Crystal & Symmetry & Case & Method & Remark & Result & experiment \\
\hline
β-TaNO & P2$_1$/c & (001) slab, 5.1 Å film & PBE & - & valence band maximum below the vacuum level 6.41 eV & - \\
AgInBi & Imm2 & (100) surface, 8.0 Å film & PBEsol & - & workfunction 4.08 eV & - \\
ordered Mg$_{0.5}$Hg$_{0.5}$S & R3m & - & HSE06@PBE & - & calculated band-gap energy 1.64 eV & - \\
geikielite (MgTiO$_3$) & R-3 & vanadium on the titanium site, 1 in 8 & SCAN & doubtful: it includes the strain energy of another functional's geometry & substitution energy 2.45 eV & - \\
Rh$_2$S$_3$ & R-3c & - & PBE & - & cell length a 6.003 Å; unit-cell edge length c 15.88 Å & - \\
TiRhCl$_6$ & C2 & - & PBE+D3(BJ) & - & mean interlayer spacing ⟨d⟩ 5.828 Å & - \\
delta-GaSe & P63mc & Si substituting for Ga (site 1 of 4), 12.5% Si & HSE06+D3(BJ) & - & calculated maximum bandgap in the neighbourhood of the Fermi energy 0.296 eV; calculated HOMO-LUMO gap 0.000 eV & GaSe (P63mc): band gap 2.3 eV (film, 3 layers, 77 K, scanning tunnelling spectroscopy) \\
ordered Mg$_{0.2}$Cd$_{0.8}$Se$_{0.6}$Te$_{0.4}$ & R3m & - & MACE-MPA-0+D3(BJ) (machine-learned potential) & - & VRH shear modulus G 12.13 GPa; polycrystalline Young's modulus (Hill) 33.19 GPa; elastic stiffness constant C$_{11}$ 63.56 GPa; elastic stiffness constant C$_{12}$ 33.53 GPa; elastic stiffness constant C$_{13}$ 29.13 GPa; elastic stiffness constant C$_{33}$ 66.42 GPa & - \\